[r2SCAN] W5As4 (tungsten arsenide) (I4/m, no. 87): CIELAB lightness L* = 76, CIELAB red-green coordinate a* = 3, yellowness (b*) = 6, CIELAB chroma C* = 7
[r2SCAN] intermetallic Sr2PtSn3 (Cm, no. 8): nearest-neighbour bond length d(Pt–Sn) = 2.68 Å, nearest-neighbour bond length d(Sr–Pt) = 3.26 Å, nearest-neighbour bond length d(Sr–Sn) = 3.33 Å
[r2SCAN] intermetallic Ni6Rh2Pt (C2/m, no. 12): DOS(EF) (with SOC) = 1.09 per eV per atom, cohesive energy per atom with spin-orbit coupling (SOC) = 4.80 eV atom⁻¹
[HSE06] Sr2ScO3F (P4/nmm, no. 129): calculated electronic band gap = 5.22 eV; vs experiment: Sr2ScO3F (K2MgF4-type layered perovskite, I4/mmm): band gap 5.38 eV (powder, diffuse reflectance spectroscopy)
[HSE06] Cs2TlCrF6 (Fm-3m): magnitude of the largest Cr magnetic moment within atomic spheres = 2.44 μ_B
[r2SCAN] Rb3NaHg2H8 (rubidium sodium mercury hydride) (P-3m1, no. 164): volume per atom = 18.9 Å^3/atom
[r2SCAN] intermetallic TaW5 (Cmmm, no. 65): mean Bader effective charge QB of Ta = 0.81 e, mean Bader effective charge QB of W = -0.16 e
[r2SCAN] cubic HoH2: electronic DOS at the Fermi energy = 0.20 per eV per atom
[r2SCAN] intermetallic Ti3Bi (Pm-3n, no. 223): σ_abs/V for a small spherical nanoparticle in water at λ = 400–700 nm = 17 μm²/μm³, σ_abs/V for a small spherical nanoparticle in water at λ = 700–1350 nm = 4.4 μm²/μm³
[r2SCAN] YScPdGa (Amm2): plasma energy ħω_p = 3.19 eV, √⟨v_F²⟩ = 3.79 ×10⁵ m/s, λ × ρ0 = 19.9 ×10⁻¹⁶ Ω m², lowest Drude plasma frequency = 1.92 eV, max. plasma freq. = 4.44 eV, ρ × λ (best axis) = 11.6 ×10⁻¹⁶ Ω m²
[r2SCAN] SrPt2Ga2 (P4/nmm): electronic DOS at the Fermi energy = 0.48 per eV per atom
[r2SCAN] intermetallic Y2RhIr3 (R-3m, no. 166): elastic tensor component C11 = 331 GPa, elastic tensor component C12 = 155 GPa, elastic tensor component C13 = 129 GPa, elastic tensor component C33 = 330 GPa, elastic tensor component C44 = 78.4 GPa, elastic tensor component C14 = 16.7 GPa